Simulation summary

Ta2RuN3 (P-6, hexagonal) was studied in PW91, where its volume equals 11.5 Å³ per atom.
A 2D form of gallium(II) selenide (+2% biaxial strain in its plane) was studied in r²SCAN, where its strain energy E_s equals 7.189 meV atom⁻¹ and its average in-plane stress σ_2D (+ tensile, − compressive) equals 1.778 N/m.
Within PBEsol, wurtzite gallium antimonide (+1% biaxial strain in the (0001) plane) is found to have a lowest zone-center optical phonon frequency (negative if imaginary) of 37.80 cm-1.
RuRhAl (I4mm, tetragonal) was studied in LAK, where its electronic density of states near the Fermi level (within about 0.2 eV) equals 1.271 states/eV per atom and its mean Fermi speed equals 2.701 10⁵ m/s.
Within GFN1-xTB (tight binding), InAl7P8 (R3m, rhombohedral) is found to have a volume of 22.1 Å³ per atom.
Within WC, wurtzite SiGe (P63mc) is found to have a volume of 21.6 Å³ per atom.
Within MACE-MPA-0 (machine-learned potential), M'-yttrium tantalate (P2/c, monoclinic) is found to have a volume of 12.7 Å³ per atom. Experimentally, it has a volume of 12.21 Å³/atom (diffraction).
Within PET-OMAD-S (machine-learned potential), tungsten(VI) oxide (Pm-3m, cubic) (-1% biaxial strain in the (110) plane) is found to have a volume of 13.6 Å³ per atom. Experimentally, unstrained WO3 (P21/c) has a volume of 13.22 Å³/atom (diffraction).
CoPd (Pmmn, orthorhombic) (+0.75% biaxial strain in the (010) plane) was studied in MEAM (force field) (remark: doubtful: it relaxed to a cell whose proportions differ from the given one's by over 8%), where its volume equals 13.2 Å³ per atom.
Within PBEsol, Ta5NbN6 (P-6, hexagonal) is found to have an electronic density of states near the Fermi level (within about 0.4 eV) of 0.107 states/eV per atom.
EuNi2Au4 (C2/c, monoclinic) was studied in PBE+U, where its total magnetic moment per atom equals 0.95 μB/atom.
Mn3Co3Sn2 (P4mm, tetragonal) was studied in PBEsol (remark: not the ground state), where its electronic density of states near the Fermi level (within about 0.2 eV) equals 1.150 states/eV per atom, its degree of spin polarisation around E_F equals -29.81 % and its largest atomic spin magnetic moment equals 2.631 μB.
Ca2TeO5 (C2/c, monoclinic) was studied in SevenNet-0 (machine-learned potential), where its modulus of rigidity (Hill average) equals 48.97 GPa, its Hill-averaged Young's modulus equals 124.2 GPa, its Poisson's ratio ν_H in the Hill approximation equals 0.268, its longitudinal wave velocity of the polycrystalline aggregate equals 5.856 km/s, its isotropic aggregate V_S equals 3.298 km/s and its Debye temperature from elastic constants equals 461.4 K.
Within LDA (VWN), a 2D form of stannous oxide (-3% uniaxial strain along a shortest lattice vector) is found to have a hole eff. mass (directional harmonic avg.) of 2.961 m0.
Within PET-OMat-S (machine-learned potential), Ru5Cu2Al7 (P4/mmm) is found to have a lowest zone-center optical phonon frequency (negative if imaginary) of 59.15 cm-1.
TiTaCAl (R3m) (+3% uniaxial strain along [11-20]) was studied in PET-MAD-S 1.6 (machine-learned potential), where its volume equals 14.2 Å³ per atom.
WMo3Se8 (Pmm2, orthorhombic) (+2.25% uniaxial strain along [100]) was studied in rev-vdW-DF2, where its strain energy E_s equals 4.951 meV atom⁻¹ and its longitudinal stress in uniaxial tension (+) or compression (−) equals 3.446 GPa.
Within PBEsol, Sn2GeSi5 (Cm, monoclinic) is found to have an E_form of 0.12 eV per atom.
WMo3S8 (P-6m2, hexagonal) was studied in GFN1-xTB (tight binding) (remark: doubtful: it relaxed to a cell whose proportions differ from the given one's by over 8%), where its electron effective mass equals 0.90 m0.
Within MACE-MPA-0 (machine-learned potential), TiAl (P-6m2) (-1% biaxial strain in the (0001) plane) (remark: without LO-TO splitting) is found to have a highest-frequency Γ mode without LO–TO splitting of 220 cm-1.
HfSSe (C2/m, monoclinic) (+1.5% shear strain between [010] and [001]) was studied in PET-OMAD-S+D3(BJ) (machine-learned potential) (remark: without LO-TO splitting), where its highest-frequency Γ mode without LO–TO splitting equals 307 cm-1.
Al4PAs3 (R3m, rhombohedral) (-1.5% biaxial strain in the (0001) plane) was studied in PET-MAD-S 1.6 (machine-learned potential), where its strain energy E_s equals 4.897 meV atom⁻¹ and its average in-plane normal stress (+ tensile, − compressive) equals -2.456 GPa.
In6AlP7 (I-4m2, tetragonal) (+3% biaxial strain in the (001) plane) was studied in MACE-MPA-0 (machine-learned potential), where its strain energy E_s equals 11.31 meV atom⁻¹ and its average in-plane normal stress (+ tensile, − compressive) equals 2.310 GPa.
Within RPBE, Fe2Co3Au3 (P-4m2) (on the lattice of Fe2Co3Cu3) is found to have a largest atomic spin magnetic moment of 2.688 μB.